DFT results

crystal  symmetry  lab value  functional  result
Ge2Si  I4/mmm  -  r2SCAN meta-GGA  enthalpy of formation 0.62 eV/atom
Rh (rhodium)  -  volume = 13.75 Å³/atom (diffraction)  LAK  mean atomic volume 14.5 Å³ per atom
hexagonal Sr3SSe2  P-6m2, No. 187  -  DFT (PBE)  minimum optical phonon frequency ω_min at the Γ point (imaginary modes negative) 34.62 1/cm
tetragonal Sr2RuFeO6  P4/mmm, No. 123  -  DFT (PBEsol)  unit cell dimension a 5.516 Å; unit cell dimension c 3.801 Å; D_calc 6.147 g cm⁻³; mean nearest-neighbour distance 2.080 Å